Simulation summary

Calculations on Cu1 H3 Na1 [Pm-3m] with r2SCAN yield an energy above competing phases of 54 meV/atom and a states at Fermi level of 0.11 per eV per atom.
With HSE06, on the structure from r2SCAN, we obtain for N12 Na2 Zn1 [I-42m] an electronic permittivity in HSE06 of 2.53.
With r2SCAN, we obtain for Li1 O7 Si2 Ta1 [P21] a density of 4.25 g/cm³, an energy above competing phases of 27 meV/atom and a cohesive energy of 6.49 eV/atom.
Calculations on Mg2Zr2Se2S3 [P-3m1] with r2SCAN yield a width of the hyperbolic range of photon energy of 0.70 eV, a chroma C* of 13, a lightness L* of 58, a redness a* of -13, a yellowness b* of -2 and a least plasma energy over polarisations of 1.02 eV.
With r2SCAN, we obtain for C2 O2 Tl1 [C2/m] an energy above competing phases of 299 meV/atom.
With PBEsol, we obtain for Ca2 Mg1 Pd2 [Immm] a phonon-limited resistivity at 300 K of 7 μΩ cm.
With r2SCAN, we obtain for Au1 Ge1 Lu1 [P63mc] a volume of 20 Å³/atom. As measured, it has a volume of 19.68 Å³/atom (diffraction).
Calculations on B1 Pt2 Y1 [P6222] with r2SCAN yield a phonon-limited resistivity at 300 K of 69 μΩ cm.
With an independent-particle absorption spectrum (r2SCAN+rVV10, shifted to HSE06's gap), we obtain for Be2 F6 K1 Na1 [P1] (gap: HSE06, wavelength: 589, thickness: 500) a Abbe number of 130.0.
With rev-vdW-DF2, we obtain for CaCuO2 [P4/mmm] a volume of 12 Å³/atom.
Calculations on B1 N1 Nb2 [Cmcm] with r2SCAN yield a root-mean-square Fermi velocity of 5.84 10⁵ m/s and a ratio of the highest to the lowest plasma frequency of 1.82.
With r2SCAN+rVV10, we obtain for wurtz-stannite AgCd2GaSe4 [Pmn21] a density of 5.64 g/cm³, an energy above competing phases of 2 meV/atom and a cohesive energy of 3.08 eV/atom. As measured, AgCd2GaSe4 (orthorhombic wurtzite superstructure) has a density of 5.763 g/cm³ (calculated from lattice parameters).
Calculations on Bi1 F6 Ti1 [C2/m] with the learned potential PET-MAD, at its own relaxed structure and not DFT's yield a volume, as a learned potential alone relaxes it of 15.02 Å³ per atom, a formation energy, as a learned potential alone relaxes it of -3.066 eV per atom and an energy above rivals, as a learned potential alone relaxes it of 79 meV per atom.
With r2SCAN+rVV10, we obtain for chalcopyrite manganese silicon phosphide a net magnetic moment of 0.0 μB/atom.
Calculations on CuC4N3 [Pmn21] with r2SCAN+D4 yield a lowest optical vibration at Γ of 18 cm⁻¹ and a highest vibration at Γ, with the longitudinal shift of 2293 cm⁻¹.
Calculations on As2 Cu1 Lu1 Mg1 [P3m1] with HSE06 yield an electronic permittivity of 11.53, a lowest optical vibration at Γ of 81 cm⁻¹ and a highest vibration at Γ, with the longitudinal shift of 338 cm⁻¹.
With phonons alone in PBEsol, at 300 K, we obtain for Ta2AlC MAX phase a mean free path of electrons at 300 K of 10.8 nm.
With Boltzmann equation in PET-MAD, on a structure that the potential relaxed and DFT didn't, we obtain for Li1 Lu1 S2 [R-3m] (temperature: 300) a mean lattice thermal conductivity at 300 K by the Boltzmann equation in a learned potential of 2.92 W/(m K), a lattice thermal conductivity in its best direction at 300 K by the Boltzmann equation in a learned potential of 3.73 W/(m K), a lattice thermal conductivity in its worst direction at 300 K by the Boltzmann equation in a learned potential of 1.31 W/(m K), a ratio of the best direction's lattice thermal conductivity to the worst's at 300 K by the Boltzmann equation in a learned potential of 2.86, a mean lattice thermal conductivity with one isotope of each element at 300 K by the Boltzmann equation in a learned potential of 2.93 W/(m K) and a mean width of the phonons, as a share of their frequency, at 300 K by the Boltzmann equation in a learned potential of 6.5 %.
Calculations on La1 Lu1 N2 [R-3m] with r2SCAN+rVV10 yield a net magnetic moment of 0.0 μB/atom.
With HSE06, we obtain for Ba1 In1 Sn1 [P63mc] a volume of 35 Å³/atom.
Calculations on spinel HgAl2S4 with r2SCAN, averaged at 300 K yield a mean hole mass of 0.70 mₑ.
Calculations on calcium lanthanum sulfide (CaLa2S4) [I-42d] with r2SCAN yield a net magnetic moment of 0.0 μB/atom.
Calculations on Br1 O5 Sc1 Zr2 [Pmmn] with GW (G0W0 from r2SCAN) yield a calculated band gap of 5.3 eV.
Calculations on Mg2PdGa3 [Cmcm] with r2SCAN yield a formation energy of -0.4 eV/atom.